Simulation summary

According to HSE06, a neutral O vacancy defect (next to 3 Zr) in lead zirconium oxide PbZrO$_3$ [P2$_1$/c] (40-atom cell) has a theoretical maximum gap around the Fermi energy of 2.074 eV and a theoretical occupied-unoccupied gap of 1.783 eV.
According to r2SCAN+rVV10, a neutral O vacancy defect (site 4 of 4) in MgMnVP$_2$O$_8$F$_2$ [P$\bar{1}$] (30-atom cell) has a theoretical maximum gap around the Fermi energy of 0.600 eV and a theoretical occupied-unoccupied gap of 0.000 eV.
At the HSE06 level, S incorporated on the Te sublattice (next to 2 Cd and 2 Mg) in ordered Mg$_{0.25}$Cd$_{0.75}$Te [Amm2] (1 in 16) shows a theoretical maximum gap around the Fermi energy of 1.830 eV and a theoretical occupied-unoccupied gap of 1.830 eV.
According to r2SCAN+rVV10, Zr$_3$Si$_3$N$_8$ [R3] has a theoretical maximum gap around the Fermi energy of 2.833 eV and a theoretical occupied-unoccupied gap of 2.833 eV.
According to PBEsol, Si incorporated on the Ge sublattice (3-fold site) in GeC [P$\bar{6}$m2] (1 in 16) has a theoretical maximum gap around the Fermi energy of 0.351 eV and a theoretical occupied-unoccupied gap of 0.351 eV.
Experiment gives undoped ScN (Fm-3m) a band gap of 0.9 eV. At the r2SCANh level, Y incorporated on the Sc sublattice in rock-salt ScN (1 in 27) shows a theoretical maximum gap around the Fermi energy of 0.919 eV and a theoretical occupied-unoccupied gap of 0.919 eV.
According to GW (G0W0@HSE06), orthorhombic Cd$_2$SnO$_4$ has a theoretical maximum gap around the Fermi energy of 2.209 eV and a theoretical occupied-unoccupied gap of 2.209 eV.
At the DD-RSH-CAM level, Al incorporated on the Ga sublattice in Ga$_2$Se$_2$Te [I4$_1$md] (25% Al) shows a theoretical maximum gap around the Fermi energy of 2.912 eV and a theoretical occupied-unoccupied gap of 2.912 eV.
Measurements on undoped Ca2Nb2O7 (phase not stated) find a band gap of 4.3 eV (powder). According to HSE06, In incorporated on the Ca sublattice in cubic pyrochlore Ca$_2$Nb$_2$O$_7$ (1 in 8) has a theoretical maximum gap around the Fermi energy of 3.307 eV and a theoretical occupied-unoccupied gap of 0.000 eV.
At the PBE0 level, Hf incorporated on the vanadium sublattice in NaAgV$_2$O$_4$F$_4$ [P2/c] (1 in 8) (remark: doubtful) shows a theoretical maximum gap around the Fermi energy of 2.100 eV.
At the HSE06 level, Sr3Sc4O9 [R3] shows a theoretical maximum gap around the Fermi energy of 5.085 eV and a theoretical occupied-unoccupied gap of 5.085 eV.
According to WC, Mo incorporated on the Si sublattice in ZnSiO$_3$ [Ibam] (1 in 8) has a theoretical maximum gap around the Fermi energy of 2.657 eV and a theoretical occupied-unoccupied gap of 0.686 eV.
Measurements on undoped Bi2Se2Te (alloy, R-3m) find a band gap of 0.25 eV (ARPES at 10-80 K). According to r2SCAN+D3(BJ), Br incorporated on the Se sublattice in skippenite (Bi$_2$Se$_2$Te) [R$\bar{3}$m] (1 in 14) has a theoretical maximum gap around the Fermi energy of 1.091 eV and a theoretical occupied-unoccupied gap of 0.000 eV.
At the HSE06 level, neutral Cs on the Sr site in intermetallic Cs$_2$SrMgBi$_2$ [P$\bar{4}$m2] (24-atom cell) shows a theoretical maximum gap around the Fermi energy of 0.395 eV, a theoretical occupied-unoccupied gap of 0.000 eV, a net magnetic moment of the simulation cell (spin only) of 1 Bohr magnetons and a maximum atom-resolved spin moment of 0.152 Bohr magnetons.
According to HSE06, Sb substituting for Te in MgHgSeTe [Pmm2] (1 in 8) has a theoretical maximum gap around the Fermi energy of 0.902 eV and a theoretical occupied-unoccupied gap of 0.000 eV.
According to HISS, Na incorporated on the Ag sublattice in Ag$_2$HgGeSe$_2$Te$_2$ [C2] (1 in 8) has a theoretical maximum gap around the Fermi energy of 0.886 eV and a theoretical occupied-unoccupied gap of 0.886 eV.